DFT results

| crystal | space group | case | theory | remark | highest phonon wavenumber at q = 0 (without LO–TO splitting) [1/cm] | observed |
|---|---|---|---|---|---|---|
| Al6PAs5 | P-4m2 | at 4 GPa | PBEsol | without LO-TO splitting | 449 | - |
| Pb2CdS3 | Immm | +3% (001) biaxial strain | PBEsol | without LO-TO splitting | 230 | - |
| ordered BaSe0.8Te0.2 | Immm | - | PET-OMat-S (machine-learned potential) | without LO-TO splitting | 142 | - |
| Zn3MoN4 | Pmn21 | - | PBEsol | without LO-TO splitting | 836 | - |
| ordered Ge0.25Si0.75 | P-4m2 | - | r²SCAN | without LO-TO splitting | 495 | Ge0.25Si0.75 (diamond-type random alloy, Fd-3m): highest zone-centre phonon = 502 cm⁻¹ (film, 300 K, Raman scattering) |
| SnGe2O6 | Ima2 | keeping the SnSi2O6 lattice | rigid-ion Morse (force field) | without LO-TO splitting | 1082 | - |
| ordered Mg0.5Hg0.5O | C2/c | - | PBEsol | without LO-TO splitting | 630 | - |
| MgRuCuSi | F-43m | - | PBEsol | without LO-TO splitting | 344 | - |
| Al4NSb3 | I-42m | uniaxial strain ε = +3% along [110] | r²SCAN | without LO-TO splitting | 552 | - |
| WCo2Cu | I4/mmm | - | HISS | doubtful: a missing or small moment may come from starting with too little spin, or none; without LO-TO splitting | 289 | - |
| HgScAu2Si2 | P-6m2 | +3% (0001) biaxial strain | PET-OMAD-S (machine-learned potential) | without LO-TO splitting | 284 | - |
| Sr4Sb2O | I4mm | - | r²SCAN | without LO-TO splitting | 296 | - |
| ordered Cs0.5Rb0.5AuO2 | Amm2 | P = 2 GPa | SevenNet-0 (machine-learned potential) | without LO-TO splitting | 553 | - |
| Ta2Nb | I4/mmm | - | LDA | without LO-TO splitting | 186 | - |
| cadmium(II) selenide (CdSe) | P3121 | - | PBEsol | doubtful: the cell's symmetry or starting geometry may have kept it from a lower structure; without LO-TO splitting | 203 | - |
| ordered CuIn0.5Ga0.5Se2 | I-42m | - | r²SCAN | without LO-TO splitting | 251 | - |
| KBaSb | F-43m | - | r²SCAN | without LO-TO splitting | 118 | - |
| ZnBiI | Cmcm | uniaxial strain ε = +1.6% along [001] | LDA | without LO-TO splitting | 199 | - |
| ordered Ge0.2Si0.8C | Imm2 | - | r²SCAN | without LO-TO splitting | 895 | - |
| AgYTe2 | R3m | - | rVV10 | without LO-TO splitting | 205 | - |
| Y2WN4 | Fddd | - | r²SCAN | without LO-TO splitting | 938 | - |
| Na3H2At | I4/mmm | -1% biaxial strain in the (001) plane | PBEsol | without LO-TO splitting | 758 | - |
| CuAl | P6/mmm | - | EAM (force field) | without LO-TO splitting | 312 | - |
| vanadium(IV) sulfide (VS2) | R-3m | +1.6% (0001) biaxial strain | HSE06+D3(BJ) | without LO-TO splitting | 459 | unstrained VS2 (P-3m1): highest zone-centre phonon = 390 cm⁻¹ (powder, 5 K, far-infrared absorption in a CsI pellet) |
| MgBe5S2Te4 | P3m1 | - | CHGNet 0.3.0+D3(BJ) (machine-learned potential) | without LO-TO splitting | 676 | - |
| In2PbBr6 | R3 | - | vdW-DF2 | without LO-TO splitting | 198 | - |
| TlGa2AlAs4 | I-42m | - | BEEF-vdW | without LO-TO splitting | 348 | - |
| zirconium trisulphide (ZrS3) | P21/m | uniaxial strain ε = +1% along [100] | GFN1-xTB (tight binding) | doubtful: it relaxed to a cell whose proportions differ from the given one's by over 8%; without LO-TO splitting | 487 | unstrained ZrS3 (P21/m): highest zone-centre phonon = 529 cm⁻¹ (298 K, Ag mode, Raman) |
| Fr2CuBr5 | P4/mmm | - | HSE06 | doubtful: it relaxed to a cell whose proportions differ from the given one's by over 8%; without LO-TO splitting | 282 | - |
| antiperovskite Ca3SnO | - | uniaxially strained by -4.5% along [111], zero transverse strain | GAM | without LO-TO splitting | 295 | - |
| Cs2AuCl | Fm-3m | - | PET-OMat-S (machine-learned potential) | without LO-TO splitting | 69 | - |
| ordered K3AuI0.5Br1.5 | C2 | - | r²SCAN | without LO-TO splitting | 140 | - |